Calculated properties

Calculations on CaCdO2 (P4/mmm) with HSE06 hybrid DFT yield a computed smallest direct gap of 2.86 eV and a computed band gap including spin-orbit coupling of 1.82 eV. Experiment gives Cd0.5Ca0.5O (alloy, Fm-3m) an optical gap of 2.83 eV.

Calculations on the strontium bismuth selenide Sr<sub>3</sub>Bi<sub>2</sub>Se<sub>6</sub> (Cmcm, #63) with r2SCAN meta-GGA yield a theoretical density of 5.78 g/cm3, a decomposition energy ΔE<sub>d</sub> (compound minus competing phases) of 46 meV atom⁻¹ and a cohesive energy E<sub>c</sub> of 3.73 eV/atom.

With r2SCAN meta-GGA, we obtain for the (012) surface plane of Ti<sub>2</sub>GeSi (P2<sub>1</sub>/m, #11) a WF of 4.39 eV.

Calculations on Ca<sub>3</sub>Au<sub>4</sub> intermetallic (R-3, #148) with r2SCAN meta-GGA yield a shear modulus of 18 GPa and an E of 49 GPa.

With r2SCAN meta-GGA, we obtain for the (20-21) surface plane of RbCo<sub>2</sub>Al<sub>9</sub> intermetallic (P6/mmm, #191) (no spin) a WF of 3.80 eV.

Calculations on the (114) surface plane of scheelite-type potassium tetraoxotechnetate(VII) (I4<sub>1</sub>/a, #88) with r2SCAN meta-GGA yield a surface energy of 0.23 J/m².

Calculations on the magnesium zinc nitride Mg<sub>5</sub>ZnN<sub>4</sub> (Pmmn, #59) with r2SCAN meta-GGA yield a volume of 12.1 Å³ per atom.

Calculations on the sodium magnesium antimonide NaMgSb (P4/nmm, #129) with r2SCAN meta-GGA yield a magnetization M of 0.00 μB/atom.

With r2SCAN+rVV10, we obtain for InAsTe<sub>3</sub> (P2<sub>1</sub>/m, #11) a volume of 30.1 Å³ per atom.

Calculations on potassium cuprate(III) (Cmcm, #63) with the study of doping limits (r2SCAN, against HSE06's band edges) yield an n-type Fermi-level pinning position below the conduction band edge of -1.01 eV and a p-type dopability limit above the valence band edge of 1.17 eV.

With r2SCAN+U, we obtain for manganomanganic oxide (I4<sub>1</sub>/amd, #141) a theoretical density of 4.80 g/cm3 and a decomposition energy ΔE<sub>d</sub> (compound minus competing phases) of -57 meV atom⁻¹. Measurements on it find a density of 4.84 g/cm³ (tetragonal, 298 K).

With r2SCAN meta-GGA, we obtain for a neutral O-site vacancy in sodium yttrium iridium oxide NaYIrO<sub>4</sub> (Pnma, #62) (O-rich) a formation enthalpy of 3.65 eV.